Simulation summary

compound & symmetry & system & experiment & method & remark & result \\
\hline
KLaSn2O6 & Imm2 & - & - & LC-ωPBE & - & calculated smallest direct gap 9.294 eV \\
Si$_{4}$S$_{7}$O & P1, triclinic & - & - & r²SCAN+D3(BJ) & - & calculated smallest direct gap 3.296 eV \\
orthorhombic tridymite (silica) & C222$_{1}$, orthorhombic & at p = 4.5 GPa & SiO2 (P42/mnm) at ambient pressure: optical gap = 8.75 eV (single crystal, 290 K, optical absorption threshold) & DFT (LDA) & - & calculated smallest direct gap 6.074 eV \\
scheelite lutetium orthovanadate & - & -1.2% biaxial strain parallel to (110) & unstrained LuVO4 (I41/amd): band gap = 3.8 eV (single crystal) & TPSSh & - & calculated smallest direct gap 3.503 eV \\
CuC$_{2}$N$_{3}$ (copper(I) dicyanamide) & Cmcm, orthorhombic & -1% biaxial strain parallel to (010) & - & DFT (LDA) & doubtful: it relaxed to a cell whose proportions differ from the given one's by over 8% & calculated smallest direct gap 1.937 eV \\
PbS & P21/m & at 6 GPa & PbS (rocksalt, Fm-3m) at ambient pressure: smallest direct gap = 0.41 eV (300 K, direct) & DD-RSH-CAM & - & calculated smallest direct gap 1.068 eV \\
GeH$_{3}$Cl (chlorogermane) & Cmc2$_{1}$, orthorhombic & at p = 4.5 GPa & - & mBEEF & - & calculated smallest direct gap 5.477 eV \\
NaLiBe2P2 & P-3m1 & - & - & DFT-HSE06 & - & calculated smallest direct gap 2.737 eV \\
NaNO$_{3}$ (sodium nitrate) & R32, rhombohedral & - & - & MS-B86bl & - & calculated smallest direct gap 3.737 eV \\
Al$_{2}$O$_{3}$ (alumina) & R3m, rhombohedral & -1.5% biaxial strain parallel to (0001) & unstrained Al2O3 (sapphire, R-3c): band gap = 8.86 eV (perpendicular orientation) & DFT-r2SCAN & - & calculated smallest direct gap 5.394 eV \\
Ta$_{2}$O$_{5}$ (tantalum pentoxide) & Cmmm, orthorhombic & at p = 3 GPa & Ta2O5 (Amm2) at ambient pressure: band gap = 4.0 eV (powder, diffuse reflectance) & DFT-r2SCAN & - & calculated smallest direct gap 3.355 eV \\
In$_{7}$As$_{2}$P$_{5}$ & R3m, rhombohedral & - & - & HISS+SOC & - & calculated smallest direct gap 1.171 eV \\
Mg$_{2}$Cd$_{3}$SeTe$_{4}$ & R3m, rhombohedral & - & - & DFT-HSE06 & - & calculated smallest direct gap 1.617 eV \\
Hg$_{2}$PbMgS$_{4}$ & Cm, monoclinic & - & - & DFT-HSE06 & - & calculated smallest direct gap 1.643 eV; hole effective mass (harmonic mean over directions) 0.840 m_e \\
BiCuSrTe$_{3}$ & P2$_{1}$/m, monoclinic & in the BaCuBiTe$_{3}$ lattice & - & optB88-vdW & - & calculated smallest direct gap 0.556 eV \\
BiMgRbBr$_{6}$ & P312, trigonal & in the CsMgBiBr$_{6}$ lattice & - & HLE17 & - & calculated smallest direct gap 4.094 eV \\
Zn$_{2}$GeSiN$_{4}$ & I$\bar{4}$2m, tetragonal & uniaxial [001] strain of -3% & - & DD-RSH-CAM & - & calculated smallest direct gap 3.859 eV \\
Al$_{2}$Ca$_{3}$As$_{4}$ & C2/c, monoclinic & under biaxial strain of +2.4% in the (010) plane, other dimensions fixed & - & DFT-r2SCAN & - & calculated smallest direct gap 1.570 eV \\
SnIn$_{2}$ZnO$_{6}$ & R3, rhombohedral & uniaxial [0001] strain of +2.4% & - & PBEsol+D3 & - & calculated smallest direct gap 1.093 eV \\
Ga$_{2}$In$_{3}$P$_{3}$As$_{2}$ & Imm2, orthorhombic & - & - & PBEsol+D3(BJ) & - & calculated smallest direct gap 0.500 eV \\
SO3 & P21/c & +1% biaxial strain in the (010) plane & - & r²SCAN+D3(BJ) & - & calculated smallest direct gap 6.275 eV \\
WN2 & P-6m2 & +2.4% biaxial strain in the (10-10) plane, other dimensions held & - & N12-SX & - & calculated smallest direct gap 1.868 eV \\
Hg$_{2}$Pb$_{2}$Se$_{3}$Te & P3m1, trigonal & - & - & DFT-HSE06 & - & calculated smallest direct gap 0.959 eV; hole effective mass (harmonic mean over directions) 0.555 m_e \\
NaPS$_{2}$ & C2/c, monoclinic & in the NaAsS$_{2}$ lattice & - & DFT-HSE06 & - & calculated smallest direct gap 1.734 eV \\